DFT results

| formula | symmetry | case | measured | functional | remark | result |
|---|---|---|---|---|---|---|
| CaTiN2O8 | P-3 | - | - | DFT-r2SCAN | - | calculated minimum vertical band gap 2.621 eV |
| In2S3 | P21/m | - | In2S3 (β, I41/amd): smallest direct gap 2.0 eV (300 K, optical) | DFT-PBEsol | - | calculated minimum vertical band gap 1.246 eV |
| Ti2Ag5 | R-3m | - | - | MACE-MPA-0 (machine-learned potential) | - | formation energy 0.02 eV atom⁻¹ |
| PbCdS2 | #156 | - | - | DFT (LDA) | - | electron effective mass m* 0.37 m_0 |
| CuAlW2O8 | #164 | - | - | DFT-r2SCAN | - | calculated minimum vertical band gap 1.941 eV |
| C2CuN2Se2 | C2/m | at 1 GPa | - | HSE06+D3(BJ) | doubtful | total magnetic moment per atom 0.14 μB/atom |
| CuNCO | P21/m | +1.5% biaxial strain in the (001) plane, other dimensions held | - | evGW@r²SCAN | - | calculated minimum vertical band gap 5.770 eV |
| Pd9AuSn2 | #123 | - | - | DFT-PBEsol | - | min. optical phonon freq. at Γ (imag. as negative) 62.88 cm^-1 |
| Pb2SnZnTe4 | #6 | - | - | TASK | - | E_onset (α = 10 μm⁻¹) 2.512 eV; R(589 nm) 30.86 %; refractive index n (λ = 589 nm) 3.495; optical extinction coefficient at a wavelength of 589 nm 0.117; refractive index n (λ = 193 nm) 1.216; optical extinction coefficient at a wavelength of 193 nm 1.777 |
| SiP4Se7 | #164 | - | - | BEEF-vdW | - | arithmetic mean of the Voigt and Reuss shear moduli 11.08 GPa; Hill-averaged Young's modulus 27.83 GPa; C11 88.92 GPa; C12 42.69 GPa; C13 4.94 GPa; C33 6.00 GPa |
| PbGe4O9 | C2 | +3.6% uniaxial strain along [100] | - | DFT-r2SCAN | doubtful | electron effective mass m* 2.10 m_0 |
| KAuH3 | #139 | - | - | DFT-r2SCAN | - | m_h* (harmonic average over directions) 0.270 m_0; arithmetic mean of the Voigt and Reuss shear moduli 13.08 GPa; Hill-averaged Young's modulus 31.83 GPa; C11 33.37 GPa; C12 10.69 GPa |
| Cs2Zn2BiP | #187 | - | - | DFT-HSE06 | - | calculated band gap E_g 0.00 eV |
| BaAl4O7 | #15 | - | - | DFT-r2SCAN | - | electron effective mass m* 0.43 m_0 |
| KIrTe2 | #164 | - | - | DFT-PBEsol | - | min. optical phonon freq. at Γ (imag. as negative) 89.88 cm^-1 |
| Sr2CoPd3Ga4 | #115 | - | - | DFT-PBEsol | doubtful: it relaxed to a cell whose proportions differ from the given one's by over 8% | formation energy -0.58 eV atom⁻¹ |
| Ba2CaMoO6 | #12 | - | - | DFT-HSE06 | - | formation energy -2.77 eV atom⁻¹ |
| hexagonal La2O3 | #164 | +4.5% shear strain between [1-100] and [0001] | unstrained La2O3 (P-3m1): band gap 6.0 eV | DFT-HSE06 | - | calculated band gap E_g 5.24 eV |
| Cs2LiCoC6N6 | Fm-3m | - | - | WC | - | calculated minimum vertical band gap 4.254 eV |
| La4ZnAg5 | #38 | - | - | optPBE-vdW | - | average volume per atom 26.4 Å³/atom |
| Nb6Cr5Ni | #71 | - | - | DFT-PBEsol | - | min. optical phonon freq. at Γ (imag. as negative) 121.4 cm^-1 |
| LiBaBi | #194 | - | a = 4.992 Å (single crystal, 200 K, single-crystal X-ray diffraction) | DFT-PBEsol | - | unit cell dimension a 4.972 Å; cell length c 8.997 Å; D_calc 6.091 g/cm^3; avg. NN distance r_NN 3.129 Å |
| Cu2MoCl6 | #148 | -0.75% biaxial strain in the (0001) plane | - | r²SCAN+D3(BJ) | - | unit cell dimension a 6.156 Å; cell length c 17.44 Å; D_calc 3.792 g/cm^3; avg. NN distance r_NN 2.228 Å; smallest first-neighbour distance of chlorine 2.206 Å; maximum first-shell Cl–neighbour separation r_max 2.407 Å |
| HfTi2Cr2N5 | #160 | - | - | r²SCAN+rVV10 | - | density of electronic states g(E) within roughly 0.2 eV on either side of the Fermi level 0.260 states/eV per atom; spin polarisation in the vicinity of the Fermi level -13.24 %; maximum atom-resolved spin moment 2.514 Bohr magnetons |
| Pb2SnMgTe4 | #166 | - | - | SevenNet-0 (machine-learned potential) | without LO-TO splitting | highest Γ-point phonon frequency 193 cm^-1 |
| Ba2UCrO6 | #225 | - | - | DFT-PBEsol | - | arithmetic mean of the Voigt and Reuss shear moduli 77.95 GPa; Hill-averaged Young's modulus 200.4 GPa; C11 279.2 GPa; C12 94.16 GPa; C44 69.52 GPa; maximum atom-resolved spin moment 2.630 Bohr magnetons |
| CoCu2 | #164 | +3% biaxial strain in the (0001) plane, other dimensions held | - | DFT-r2SCAN | - | total magnetic moment per atom 0.60 μB/atom |
| Gd2Pt5Si2 | #123 | - | - | SevenNet-0 (machine-learned potential) | - | formation energy -1.06 eV atom⁻¹ |
| Ag2CdSnSe4 | #39 | - | - | PET-OMat-S (machine-learned potential) | - | incompressibility 40 GPa |
| Mo2W3Ni | Amm2 | at 8 GPa | - | HSEsol | - | average volume per atom 14.4 Å³/atom |
| InAl5PSb5 | #156 | on the lattice of InGa5PSb5 | - | PET-OMat-S (machine-learned potential) | - | C44 23.42 GPa; Poisson's ratio (Hill) 0.272; longitudinal wave velocity of the polycrystalline aggregate 4.484 km/s; transverse elastic wave velocity in the polycrystal 2.509 km/s; θ_D from elastic constants 269.0 K |
| A-type Tb2O3 | - | +2% biaxial strain in the (0001) plane, other dimensions held | - | DFT-PBEsol | - | total magnetic moment per atom 2.40 μB/atom |